First-principles data

r²SCAN run on cubic ThB6 (Pm-3m), biaxial ε∥ = -0.8%, (001) plane finished: average volume per atom = 9.8 Å³ per atom; vs experiment: unstrained ThB6 (Pm-3m): volume = 9.94 Å³/atom (diffraction)
PBEsol run on monoclinic ordered RuGe0.5Si0.5 (P21), +1.5% biaxial strain parallel to (001), zero out-of-plane strain finished: strain energy = 8.377 meV per atom, mean in-plane stress σ∥ (positive = tensile) = 6.352 GPa
rigid-ion Morse (force field) run on MgO (Fm-3m) finished: average volume per atom = 9.5 Å³ per atom; vs experiment: volume = 9.35 Å³/atom (300 K, diffraction)
r²SCAN run on rhombohedral NbErC2 (R-3m) finished: formation energy per atom = -0.55 eV per atom
PBE run on orthorhombic HfSi3CGe3 (Pmm2), biaxial ε∥ = -1%, (100) plane finished: theoretical VBM–CBM gap = 0.00 eV
MACE-MPA-0 (machine-learned potential) run on orthorhombic ordered Ta0.75Nb0.25C (Cmmm) (remark: without LO-TO splitting) finished: highest optical phonon frequency at Γ = 681 1/cm
PBE run on LiAgTaNbO6 (C2) finished: length of lattice vector a = 5.159 Å, lattice constant b = 9.798 Å, length of lattice vector c = 5.373 Å, crystal density = 5.976 g/cm^3, nearest-neighbor distance averaged over all atoms = 2.012 Å, β (conventional cell) = 97.34 °
PBE run on RuAl2 (I4/mmm), -1.5% uniaxial strain along [100] finished: lowest zone-centre optic mode frequency (negative when imaginary) = 246.0 1/cm
PBE run on tetragonal ordered Mg0.5Hg0.25Zn0.25O (P4mm) (remark: doubtful) finished: DOS near EF (about ±0.2 eV) = 0.046 states/eV per atom
GFN1-xTB (tight binding) run on rhombohedral Ge3C (R3m), P = 8 GPa finished: average volume per atom = 17.3 Å³ per atom
r2SCAN+rVV10 run on tetragonal Hf2LaKO6 (P4/mmm) (remark: doubtful: it includes the strain energy of another functional's geometry) finished: formation energy per atom = -3.70 eV per atom
HSE06@PBE run on triclinic ordered Sn0.25Ge0.25Si0.5O2 (P1), biaxial ε∥ = -1.5%, (001) plane finished: theoretical VBM–CBM gap = 5.06 eV
PET-OMat-S (machine-learned potential) run on orthorhombic ordered In0.5Al0.5N (Pmc21) finished: lowest zone-centre optic mode frequency (negative when imaginary) = 95.75 1/cm
LDA run on rhombohedral SbBiSe2Te (R3m) finished: elastic stiffness constant C44 = 39.00 GPa, ν_VRH = 0.255
PBE run on ordered Sn0.5Ge0.5Se, atomically thin sheet (remark: doubtful) finished: EA = 3.72 eV
GW (G0W0 from PBE) run on O1-NiO2 (P-3m1), +1.5% biaxial strain in the (0001) plane, other dimensions held finished: theoretical VBM–CBM gap = 1.43 eV
PBE+U run on monoclinic V2NiP2O10 (P21/c) finished: magnetic moment per atom = 0.27 μB/atom
PBE+D3(BJ) run on orthorhombic VAsO5 (Pmn21), biaxial ε∥ = -2.25%, (001) plane finished: average volume per atom = 12.8 Å³ per atom; vs experiment: unstrained VAsO5 (P21/c): volume = 11.92 Å³/atom (298 K, diffraction)
PBE run on VNbCN (R3m), on the lattice of TaNbCN finished: theoretical VBM–CBM gap = 0.00 eV
PBE run on tetragonal HfAl2SnO6 (P4/mmm) (remark: without LO-TO splitting) finished: highest optical phonon frequency at Γ = 822 1/cm
MACE-MPA-0 (machine-learned potential) run on cubic AlP finished: empirical Vickers hardness estimate = 6.701 GPa, longitudinal acoustic velocity (polycrystalline average) = 8.163 km s⁻¹, transverse sound velocity vt of the polycrystalline aggregate = 4.367 km s⁻¹, Debye temperature derived from elastic moduli = 529.0 K; vs experiment: Knoop hardness = 500 kgf/mm² (zincblende, 300 K), Debye temperature = 687 K (300 K)
PET-OMat-S (machine-learned potential) run on Ti2IrNiSi2 (P21/m), +1.5% uniaxial strain along [001] finished: average volume per atom = 14.0 Å³ per atom
rSCAN run on CdSiTe2 (P-6m2) finished: theoretical VBM–CBM gap = 0.00 eV
PBEsol run on SnGe5N8 (R-3m), -2.4% biaxial strain in the (11-20) plane, other dimensions held finished: CBM effective mass = 0.31 m_0